Calculated properties

* Hf₃SSe₅ in P3m1, neutral missing Hf atom (site 3 of 3), 63-atom cell: PBE (remark: doubtful: the moment doesn't fit the electron count, so bands are partly filled on this k-mesh) net μ_spin per cell 0.667 μB, largest local magnetic moment (spin contribution) 0.119 μB
* AlCuBe₄ in Cm, under -4.5% of biaxial strain in the (110) plane: PW91 N(E) within ~0.4 eV of EF 0.149 states/eV per atom
* Sc3InN4 in Pmmm, neutral Sc vacancy (site 2 of 2), 32-atom cell, from the pure elements: MACE-MPA-0+D3(BJ) (machine-learned potential) ΔEf 7.96 eV
* ZnMgSSe in P3m1, (11-20) slab, 6.1 Å film: HSE06@PBE conduction band minimum below the vacuum level 3.11 eV
* GeSiO₄ in C222₁: r²SCAN (remark: doubtful: it includes the strain energy of another functional's geometry) ΔHf -2.40 eV per atom
* Mn2NiSi in I-4m2: PW91 (remark: doubtful) net spin moment 0.10 μ_B/atom
* Ti₂Hf in C2/m: BLYP theoretical band gap 0.00 eV
* Ru₃IrSe₈ in R-3: MACE-MPA-0 (machine-learned potential) ΔHf -0.42 eV per atom
* nickel ditelluride (NiTe₂) in Pa-3, Cr replacing Ni, 1 in 8: PBE (remark: doubtful: it includes the strain energy of another functional's geometry) substitution energy E_sub 0.20 eV
* tungsten disulfide (WS₂) in P6₃/mmc, ultrathin sheet, 3 layers: PBE+D3(BJ) conduction band minimum below the vacuum level 4.01 eV; vs observed: WS2 (R3m): electron affinity 3.62 eV (film, 1 layer, inverse photoemission with UPS)
* PbAg in Pm-3m, (110) slab, 12.9 Å film: revPBE (remark: doubtful: it includes the strain energy of another functional's geometry) surface energy γ 0.32 J/m^2
* Sc2AlN3 in C2/m: PBE mean atomic volume 10.6 A^3/atom
* Na3Sb in Immm: PET-MAD-S 1.6 (machine-learned potential) incompressibility 22 GPa
* TaSiC₂ in P3m1, neutral Si antisite on the Ta site (site 3 of 3), 36-atom cell: PBE N(E) within ~0.4 eV of EF 0.286 states/eV per atom
* Sn₃Ge₂Si in P3m1: PBE lattice parameter a 4.355 Å, lattice parameter c 10.66 Å
* PtZrSi in Pnma, (010) slab, 7.8 Å film: PBE surface energy γ 2.25 J/m^2
* SnGe₂Si₃N₈ in Pm, Al replacing Si (site 2 of 3), 1 in 9: r²SCAN substitution energy E_sub 0.67 eV
* Zn₂STe in P3m1, (11-20) slab, 6.1 Å film: PBEsol+D3(BJ) conduction band minimum below the vacuum level 3.53 eV
* Hf3ZrS8 in P2/m, sheet, 1 layer: PBE+D3(BJ) conduction band minimum below the vacuum level 5.21 eV
* WTi₇C₄ in R3m, neutral missing C atom (next to 5 Ti and 1 W), 24-atom cell, from the pure elements: MACE-MPA-0 (machine-learned potential) ΔEf 2.48 eV
* AlGaP₂ in R3m, (11-20) slab, 3.9 Å film: HSE06@PBE conduction band minimum below the vacuum level 3.46 eV
* Sn2GeC3N8 in Pm: PET-OMat-S+D3(BJ) (machine-learned potential) mean atomic volume 10.0 A^3/atom
* InAgLi₂ in F-43m, neutral missing Li atom (next to 4 In and 4 Li), 32-atom cell: WC N(E) within ~0.4 eV of EF 0.339 states/eV per atom
* Ru₂NbTi in P4/mmm, (110) slab, 8.6 Å film: PET-OMat-S (machine-learned potential) surface energy γ 2.26 J/m^2
* Ga₃PAsSb in Imm2, (100) slab, 4.0 Å film: LDA surface energy γ 0.64 J/m^2
* rock-salt cesium chloride, (110) slab, 22.5 Å film: PET-OMat-S+D3(BJ) (machine-learned potential) surface energy γ 0.26 J/m^2
* In4SbP3 in P-43m: PBEsol lattice parameter a 6.041 Å
* CrSiTe3 in R-3, neutral Si-on-Te antisite, 30-atom cell, from the pure elements: rVV10 ΔEf 1.87 eV
* Al₂InSbAs₂ in Imm2, (100) slab, 4.2 Å film: LDA conduction band minimum below the vacuum level 3.80 eV
* TiYGe in P4/nmm, neutral H interstitial, 24-atom cell: PBE N(E) within ~0.4 eV of EF 0.980 states/eV per atom
* molybdenum mononitride (MoN) in P6₃/mmc, neutral missing N atom, 32-atom cell, Mo-rich: vdW-DF (remark: doubtful: it includes the strain energy of another functional's geometry) ΔEf 0.21 eV
* zinc-blende boron arsenide, (110) slab, 15.3 Å film: HSE06 theoretical band gap 1.05 eV; vs observed: BAs (cubic, F-43m): band gap 2.1 eV (single crystal, (110) face, approximate, interior of cleaved surface, p-type, possible tip-induced band bending, scanning tunnelling spectroscopy)